First-principles data

PW91 run on ScGaAl2N4 (Cm), +2.4% biaxial strain in the (010) plane finished: calculated smallest direct gap = 2.900 eV
GGA-PBEsol run on ordered Ba0.5Sr0.5TiO3 (I4mm), uniaxial [100] strain of -2% finished: volume = 12.2 Å³/atom
DFT-LDA run on AuCuSn2 (P-3m1), uniaxial [0001] strain of +3% finished: volume = 20.0 Å³/atom
GGA-PBEsol run on cubic LaAlO3 finished: calculated band gap = 3.43 eV; vs expt.: LaAlO3 (amorphous): band gap = 5.6 eV
GGA-PBE run on ordered Mg0.25Zn0.75O (P3m1), -1.5% biaxial strain parallel to (0001) finished: strain normal to the (0001) plane = 1.401 %
GGA-PBE run on GeSiO4 (Cmmm), -1% biaxial strain in the (100) plane finished: longest distance from O to its first shell of neighbours = 1.932 Å, strain normal to the (100) plane = 0.359 %
GW (G0W0@PBE) run on rutile SnO2, +3.6% shear deformation between [001] and [100] finished: calculated band gap = 2.26 eV; vs expt.: unstrained SnO2 (P42/mnm): band gap = 3.6 eV (300 K, optical)
GGA-PBEsol run on RuCo2NiSi8 (C2/m), pressurized to 3 GPa finished: density of states within about 0.4 eV of the Fermi level = 0.347 states/eV per atom